Computed values

| Formula | Symmetry | Case | Method | Remark | Atomic volume [Å³/atom] | experiment |
|---|---|---|---|---|---|---|
| Hf2N3Y | P-3m1 | - | DFT-LDA | - | 12.0 | - |
| Ag2CsKS4Zr | P2 | (010)-plane biaxial strain: +1.2% | r²SCAN | - | 28.9 | - |
| Ir5V | P4/mmm | - | HSE | - | 13.8 | - |
| C4Ge7Sn | P3m1 | ε_[11-20] = +0.5%, uniaxial | GFN1-xTB (tight binding) | - | 16.5 | - |
| rhombohedral bismuth selenide | R-3m | - | DFT-LDA | - | 27.2 | volume 28.38 Å³/atom (diffraction) |
| CaLa2O6Ti | R-3 | - | r²SCAN+rVV10 | - | 13.4 | - |
| Cu4PdSb | F-43m | 12 GPa | MACE-MPA-0 (machine-learned potential) | - | 13.1 | - |
| silicon disulfide | Pnnm | - | HISS | - | 16.7 | SiS2 (I-42d): volume 21.34 Å³/atom (diffraction) |
| MoP4TaW2 | Amm2 | - | optB88-vdW | - | 15.1 | - |
| rubidium cadmium chloride | P63/mmc | - | PET-MAD-S 1.6 (machine-learned potential) | - | 29.0 | RbCdCl3 (Pnma): volume 26.90 Å³/atom (diffraction) |
| CuLaS2 | Pmma | - | MS0 | - | 24.8 | CuLaS2 (P21/c): volume 20.70 Å³/atom (diffraction) |
| L21 InPt2Sc | - | - | r²SCAN | - | 17.5 | - |
| MgInCu | P4/nmm | - | r²SCAN+SOC | - | 18.8 | - |
| WCo3Al2 | P4/mmm | - | GGA-PBEsol | - | 11.7 | - |
| Ga2NP | Pmn21 | - | PET-OMAD-S (machine-learned potential) | - | 15.2 | - |
| ScRuGa | Cmcm | - | r²SCAN | - | 16.7 | - |
| antiperovskite Sr3SnO | Pm-3m | - | MACE-MPA-0 (machine-learned potential) | - | 27.5 | - |
| Ag3CuTi2 | P-6m2 | (11-20)-plane biaxial strain: +0.75% | EAM (force field) | - | 17.1 | - |
| B2 rhodium aluminide | - | (110)-plane biaxial strain: -3% | DFT-LDA | - | 12.4 | - |
| h-boron nitride | P63/mmc | 2 GPa | GFN1-xTB (tight binding) | - | 8.4 | BN (P63/mmc) at ambient pressure: volume 9.04 Å³/atom (diffraction) |
| NbVW | P-3m1 | - | HISS | doubtful: it relaxed to a cell whose proportions differ from the given one's by over 8% | 15.5 | - |
| AlN3Sc2 | I4/mmm | (001)-plane biaxial strain: +2% | r²SCAN | - | 10.8 | - |
| BCuTi | Cmcm | (001)-plane biaxial strain: -0.75% | r²SCAN | - | 10.7 | - |
| Mg3Sr | Fm-3m | - | MS-B86bl | - | 29.3 | - |